First-principles data

According to optB86b-vdW, Zr₅In (P6̄2m, #189) has an E_f of -0.1 eV/atom.
At the HSE06 level, Ta₅Ru₃ (Cmmm, #65) shows an E_f of -0.5 eV/atom.
According to PET-OMat-S (machine-learned potential), VCo₃Si₄ (R3, #146) has an E_f of -0.5 eV/atom.
According to SevenNet-l3i5+D3(BJ) (machine-learned potential), HgGaAlTe₃Se (P1, #1) has an E_f of -0.4 eV/atom.
At the r2SCAN level, Ru₂Ga₂Ge (P3̄m1, #164) shows an E_f of -0.2 eV/atom.
At the r2SCAN level, Cd₃SnSeTe₃ (P4/mmm, #123) shows an E_f of -0.4 eV/atom.
At the SevenNet-l3i5 (machine-learned potential) level, Al₂Se₃ (I4₁md, #109) shows an E_f of -0.8 eV/atom. When Al2Se3 (Cc) is measured, the formation enthalpy is -569 kJ/mol (298 K, thermochemical tables).
At the r²SCAN+rVV10 level, Ti2WNi (Fm-3m) shows an E_f of -0.2 eV/atom.
At the SCAN level, Fe₂P₂O₇ (C2/m, #12) (remark: doubtful: it includes the strain energy of another functional's geometry) shows an E_f of -2.1 eV/atom.
According to mBEEF, HfAu₂Cu (P4/mmm, #123) has an E_f of -0.4 eV/atom.
According to PET-OMAD-S (machine-learned potential), Pt₃TeSSe₄ (Cm, #8) (remark: doubtful: it includes the strain energy of another functional's geometry) has an E_f of -0.4 eV/atom.
According to LAK, AlNi3Pt4 (I4/mmm) (remark: doubtful: it includes the strain energy of another functional's geometry) has an E_f of -0.4 eV/atom.